DFT results

At the GLLB-SC level, Al2O3 (R3m) (-1.2% biaxial strain in the (10-10) plane) shows a computed E_g (direct) of 7.501 eV. When unstrained Al2O3 (α, R-3c) is measured, the band gap is 8.7 eV (single crystal). At the DFT-PBEsol level, tetragonal Zn5Se4Te (I-4m2) (under biaxial strain of +2% in the (100) plane, other dimensions fixed) shows a computed E_g (direct) of 0.759 eV. According to DFT-HSE06, hexagonal PbCdSSe (P6_3mc) has a computed E_g (direct) of 2.009 eV. According to DFT-PBEsol, rutile GeO2 (P4_2/mnm) (under uniaxial strain of +2.4% in the [110] direction, other dimensions fixed) has a computed E_g (direct) of 1.377 eV. As measured, unstrained GeO2 (rutile, P42/mnm) has a band gap of 4.6 eV (single crystal, spectroscopic ellipsometry). According to HSE12s, rhombohedral LaGaO3 (R-3c) (+3.6% biaxial strain in the (0001) plane) has a computed E_g (direct) of 5.051 eV. Experimentally, unstrained LaGaO3 (orthorhombic perovskite, Pnma) has a band gap of 4.4 eV. According to HSE06+D3, rhombohedral S (at p = 0.5 GPa) has a computed E_g (direct) of 3.395 eV. According to HLE17, Tl3TeBr (C2/m) (-3% biaxial strain in the (100) plane) has a computed E_g (direct) of 1.657 eV. At the evGW@r2SCAN level, SnGeO4 (Cmmm) (+1.5% biaxial strain in the (001) plane) shows a computed E_g (direct) of 3.505 eV. At the HISS level, BaCaBeSb2 (Cmc21) (-1.6% biaxial strain in the (100) plane) shows a computed E_g (direct) of 0.834 eV, a strain-induced change in total energy of 3.718 meV/atom and a mean in-plane stress σ_∥ (positive = tensile) of -1.269 GPa. At the HISS+SOC level, Ga3Al4P7 (R3m) (on the lattice of Ga3Al4As7) shows a computed E_g (direct) of 2.586 eV. According to DD-PBE0, tetragonal MgZnSe2 (I-42d) has a computed E_g (direct) of 3.098 eV. At the DD-RSH-CAM level, RbPtO6I (P312) shows a computed E_g (direct) of 5.860 eV. According to DFT-PBEsol, rhombohedral CaLa2SnO6 (R3) (at the lattice parameters of PbLa2SnO6) has a computed E_g (direct) of 3.465 eV. According to HSE12s, BaY2O4 (Cmcm) (on the lattice of BaLa2O4) has a computed E_g (direct) of 4.822 eV. According to DFT-HSE06, trigonal AcHgO6I (P312) has a computed E_g (direct) of 3.188 eV. According to DD-PBE0, trigonal KNaSnF6 (P312) (at the lattice parameters of KNaTiF6) has a computed E_g (direct) of 12.46 eV.